Simulation summary

## TaMoTcTe6 [#1]
DD-r2SCANH with spin-orbit coupling results
calculated electronic band gap: 0.7 eV

## Tm2Au [#62]
r²SCAN results
ΔE_f: -0.8 eV atom⁻¹

## Na4FeO4 [#2]
r²SCAN results
highest magnetic moment on any atom: 2.84 μB
saturation magnetisation μ_0M_s: 0.00 T
magnetic energy difference ΔE = E_other − E_FM (lowest-energy other order): -7 meV per magnetic atom
observed: ordered moment 3.36 μB (for Fe, give or take 0.12, at 2 K, by neutron diffraction, on a powder)

## CeNi5Sb3 [Cmcm]
r²SCAN results
ΔE_f: -0.4 eV atom⁻¹

## NaInSn2 [#19]
HSE results
calculated direct band gap: 0.75 eV
calculated electronic band gap E_g with SOC included: 0.40 eV

## Li2GeO3 [P21/c], ion: Li, by: vacancy, directions: 1
a learned potential (on structures that it relaxed and DFT didn't) results
activation energy for Li vacancy hopping (machine-learned force field): 0.36 eV

## Mn3BiSb [#187]
r²SCAN results
volume: 21 Å³/atom

## CsBiTh2O6 [#225]
r2SCANh results
calculated electronic band gap: 0.3 eV

## (101) YReSi surface [#62]
r²SCAN results
electron work function: 3.0 eV

## Hf(AsO4)Cl [#129]
r²SCAN results
magnetic moment per atom: 0.0 μB per atom

## Zn3FeInO6 [#160]
r2SCAN+U results
calculated density: 5.90 g/cm^3
formation energy with respect to competing phases: 20 meV per atom

## HgTaBO5 [Imma]
the learned potential PET-MAD, at its own relaxed structure and not DFT's results
V_0 (MLIP-relaxed structure): 14.83 Å³/atom
MLIP formation energy (MLIP-relaxed structures): -2.129 eV atom⁻¹
energy relative to competing phases from a machine-learning potential at its own optimized geometries: 178 meV per atom

## Tb3Ni3Ga2 [Cmcm]
GGA-PBE results
ΔE_f: -0.6 eV atom⁻¹

## La2V2O3Se2 [#139], double counting: following, kelvin: 600
PBEsol+DMFT at 600 K results
magnetic-ion share of the DOS at whichever edge of that gap has the smaller share: 76 %

## AlCrF5 [#15]
r2SCAN+U results
remark: the magnetic order is undecided
highest magnetic moment on any atom: 3.10 μB
saturation magnetisation μ_0M_s: 0.55 T
magnetic energy difference ΔE = E_other − E_FM (lowest-energy other order): 0.0 meV per magnetic atom

## NaLuO2 [#194]
GGA-PBE results
volume: 14 Å³/atom

## Cd3V2O8 [#12]
r²SCAN results
calculated density: 5.49 g/cm^3
formation energy with respect to competing phases: -4 meV per atom
E_coh: 4.75 eV atom⁻¹

## TlFeBr3 [#71]
r²SCAN results
calculated direct band gap: 0.61 eV

## LiCo2O4 [I41/amd]
HSE results
ΔE_f: -1.4 eV atom⁻¹

## mackinawite (FeS)
r2SCAN+rVV10 results
highest magnetic moment on any atom: 2.93 μB
saturation magnetisation μ_0M_s: 0.00 T
magnetic energy difference ΔE = E_other − E_FM (lowest-energy other order): -368.8 meV per magnetic atom
observed: FeS (hexagonal): ordered moment 4 μB (for Fe, neutron diffraction)

## Hf4CoP [#124]
r²SCAN results
calculated density: 12.49 g/cm^3
formation energy with respect to competing phases: 102 meV per atom
E_coh: 6.20 eV atom⁻¹
density of states at the Fermi level: 0.86 per eV per atom

## RbK2Cd3Sb3 [#189], element: K
a learned potential, harmonic, on a structure that the potential relaxed and DFT didn't results
frequency of the softest zone-centre optic mode with a machine-learning interatomic potential (negative when imaginary): 32 cm^-1
MLIP highest zone-center phonon frequency without the non-analytical correction: 187 cm^-1
minimum phonon frequency over cell-doubling q-points with a machine-learned interatomic potential (negative values denote imaginary frequencies): 22 cm^-1
imaginary soft-mode frequency from an ML potential (most negative value, 0 if none): 0 cm^-1
MLIP maximum phonon frequency: 196 cm^-1
average phonon frequency from a machine-learning interatomic potential: 94 cm^-1

## Pb2BiO2I3 [#99]
r²SCAN results
ε_elec from r2SCAN: 7.40

## NbCo2IrH [#131]
r²SCAN results
calculated density: 12.47 g/cm^3
E_coh: 5.22 eV atom⁻¹
density of states at the Fermi level: 0.25 per eV per atom